tetragonal CuNi₅ in P4/mmm, tetragonal by optB88-vdW -> cell volume per atom 11.0 Å³ per atom
tetragonal Ag₈In in I4/mmm, tetragonal by PET-OMat-S (machine-learned potential) -> VRH shear modulus G 21.33 GPa, modulus of elasticity (Hill average) 59.08 GPa, single-crystal elastic constant C11 122.8 GPa, single-crystal elastic constant C12 55.99 GPa, single-crystal elastic constant C13 78.51 GPa, single-crystal elastic constant C33 100.4 GPa
hexagonal NNb₂Ru in P-6m2, hexagonal by PBEsol -> cell volume per atom 13.2 Å³ per atom
tetragonal In₂N₄ZnZr in I-4, tetragonal by PBEsol0 -> K0 158 GPa
Au2AgNiIn2 in C2, +2% biaxial strain in the (010) plane by PBEsol -> cell volume per atom 18.1 Å³ per atom
C11b AlCr₂ in I4/mmm, tetragonal, [100] axis strained by +2%, remaining dimensions unchanged by r2SCAN (remark: without LO-TO splitting) -> highest Γ-point phonon frequency 395 cm^-1
cubic spinel MgO₄V₂, -1.6% [001] uniaxial strain by r2SCAN (remark: not the ground state; doubtful: the result may have an error that comes from the set-up or the analysis; without LO-TO splitting) -> highest Γ-point phonon frequency 703 cm^-1
tetragonal HfPd₂Si₄V in P4/mmm, tetragonal by r2SCAN -> density ρ 8.053 g/cm³, average nearest-neighbour interatomic distance 2.604 Å, a-axis lattice constant 4.161 Å, lattice constant c 6.604 Å, mean distance d_avg of the 14 nearest atoms from the Hf site 2.897 Å
orthorhombic N₄Sc₃Ti in Cmmm, orthorhombic by MACE-MPA-0 (machine-learned potential) -> K0 219 GPa
cubic Pt₃Rh in Pm-3m, cubic, external pressure of 6 GPa by HSE06 -> DOS near EF (about ±0.2 eV) 1.274 states/eV per atom, mean Fermi velocity ⟨vF⟩ 3.998 10⁵ m/s
orthorhombic Cd₃Hg₃SeTe₅ in Pmm2, orthorhombic by r2SCAN -> a-axis lattice constant 4.605 Å, b 4.607 Å, lattice constant c 19.39 Å, density ρ 6.684 g/cm³, average nearest-neighbour interatomic distance 2.801 Å
InO₄V-V by GW (G0W0@r²SCAN) -> theoretical Eg (direct) 2.998 eV
tetragonal Au₂ScZr in P4mm, tetragonal by MACE-MPA-0 (machine-learned potential) -> cell volume per atom 20.0 Å³ per atom
CsAuSe2O8 in P-1 by MACE-MPA-0+D3(BJ) (machine-learned potential) (remark: without LO-TO splitting) -> highest Γ-point phonon frequency 877 cm^-1
PbFCl-type ClGdO by TASK -> total magnetic moment per atom 2.33 μB per atom
trigonal ordered TaSe₀.₇₅S₁.₂₅ in P3m1, trigonal by HSE06+D3(BJ) -> theoretical band gap 0.00 eV
monoclinic C₄GeSi₄Ta in Cm, monoclinic by r2SCAN (remark: without LO-TO splitting) -> highest Γ-point phonon frequency 820 cm^-1
tetragonal Al₂MgSe₄ in I-42m, tetragonal by WC -> cell volume per atom 24.7 Å³ per atom
cubic Ba₂InO₆P in Fm-3m, cubic by SevenNet-0 (machine-learned potential) -> K0 135 GPa
tetragonal CaN₂Ti in I-42d, tetragonal by PBEsol -> formation energy per atom -1.43 eV/atom
orthorhombic MoTe₄Zr in Pmmn, orthorhombic by BEEF-vdW -> DOS near EF (about ±0.4 eV) 0.753 states/eV per atom
SbF3 in Ama2 by evGW0@r²SCAN -> theoretical band gap 7.38 eV; vs experiment: optical gap = 4.3 eV (UV-vis-NIR absorption edge)
tetragonal BNiRh₂Y in P4/mmm, tetragonal, -1% [100] uniaxial strain by HSE06 -> cell volume per atom 13.7 Å³ per atom
tetragonal FLaSe by PBEsol -> single-crystal elastic constant C13 69.75 GPa, single-crystal elastic constant C33 121.1 GPa, single-crystal elastic constant C44 45.23 GPa, Voigt-Reuss-Hill Poisson ratio ν_VRH 0.298, polycrystalline longitudinal elastic wave velocity vl 4.737 km s⁻¹, aggregate shear-wave velocity VS 2.540 km s⁻¹